Q: What does DFT-PBE give for PtIrMoW in Pmm2 (uniaxial strain ∥ [001]: +2%, transverse dimensions constant)?
A: The D(E) averaged from about 0.2 eV below to about 0.2 eV above E$_{F}$ is 0.533 states/eV per atom, the mean Fermi velocity ⟨v$_{F}$⟩ is 5.126 10⁵ m/s, the energy relative to the unstrained structure is 9.750 meV per atom and the σ (uniaxial, tension positive) is 9.884 GPa.

Q: What does DFT-PBE give for cubic LaFeO3 in Pm-3m?
A: The D(E) averaged from about 0.2 eV below to about 0.2 eV above E$_{F}$ is 0.478 states/eV per atom, the electron spin polarization in an energy window around E$_{F}$ is -54.61 % and the maximum local spin moment is 2.727 μB.
Experiment gives LaFeO3 (orthorhombic perovskite, Pnma) an ordered moment of 4.6 μB (for Fe).

Task: estimate the DFT-PBE result for Pb$_{2}$TaCGe$_{2}$ in P3m1.
Answer: D(E) averaged from about 0.2 eV below to about 0.2 eV above E$_{F}$ 0.462 states/eV per atom

Q: What does optB88-vdW give for Co2NiSi6 in I4/mmm (+2% biaxial strain in the (100) plane)?
A: The D(E) averaged from about 0.2 eV below to about 0.2 eV above E$_{F}$ is 0.274 states/eV per atom.

Task: estimate the DFT (r2SCAN) result for Al$_{3}$CuTi$_{2}$ in Cm ((010) biaxial strain, ε$_{∥}$ = +1.5%, ε$_{⊥}$ = 0).
Answer: D(E) averaged from about 0.2 eV below to about 0.2 eV above E$_{F}$ 0.702 states/eV per atom, energy relative to the unstrained structure 5.353 meV per atom and average in-plane normal stress (+ tensile, − compressive) 3.785 GPa

Q: What does revPBE give for In$_{2}$Ag in I4/mmm?
A: The D(E) averaged from about 0.2 eV below to about 0.2 eV above E$_{F}$ is 0.366 states/eV per atom and the mean Fermi velocity ⟨v$_{F}$⟩ is 12.26 10⁵ m/s.

Task: estimate the DFT-PBE result for TiN in Fm$\bar{3}$m (at the lattice parameters of VN).
Answer: D(E) averaged from about 0.2 eV below to about 0.2 eV above E$_{F}$ 0.367 states/eV per atom and mean Fermi velocity ⟨v$_{F}$⟩ 7.853 10⁵ m/s

Q: What does vdW-DF-C09 give for A7 Sb (-1% biaxial strain parallel to (10$\bar{1}$0)) (remark: doubtful)?
A: The D(E) averaged from about 0.2 eV below to about 0.2 eV above E$_{F}$ is 0.070 states/eV per atom.

Q: What does BLYP give for CoIr$_{2}$Ru$_{2}$ in R3m?
A: The D(E) averaged from about 0.2 eV below to about 0.2 eV above E$_{F}$ is 1.118 states/eV per atom, the electron spin polarization in an energy window around E$_{F}$ is -9.13 % and the maximum local spin moment is 1.288 μB.

Q: What does DFT (r2SCAN) give for CoAgAl2 in P4/mmm (+2% uniaxial strain along [001])?
A: The D(E) averaged from about 0.2 eV below to about 0.2 eV above E$_{F}$ is 0.231 states/eV per atom, the mean Fermi velocity ⟨v$_{F}$⟩ is 8.502 10⁵ m/s, the electron spin polarization in an energy window around E$_{F}$ is 21.92 % and the maximum local spin moment is 0.738 μB.

Task: estimate the DFT-PBEsol result for L12 Zn$_{3}$Nb in Pm$\bar{3}$m.
Answer: D(E) averaged from about 0.2 eV below to about 0.2 eV above E$_{F}$ 0.340 states/eV per atom, mean Fermi velocity ⟨v$_{F}$⟩ 5.580 10⁵ m/s, Voigt–Reuss–Hill shear modulus 81.27 GPa, E$_{Hill}$ 204.3 GPa, elastic stiffness constant C$_{11}$ 218.6 GPa and elastic stiffness constant C$_{12}$ 101.0 GPa

Q: What does PBE+rVV10L give for Bi$_{3}$AlSc$_{2}$ in P$\bar{6}$m2 (at the lattice parameters of Sc$_{2}$AlSb$_{3}$)?
A: The D(E) averaged from about 0.2 eV below to about 0.2 eV above E$_{F}$ is 0.321 states/eV per atom.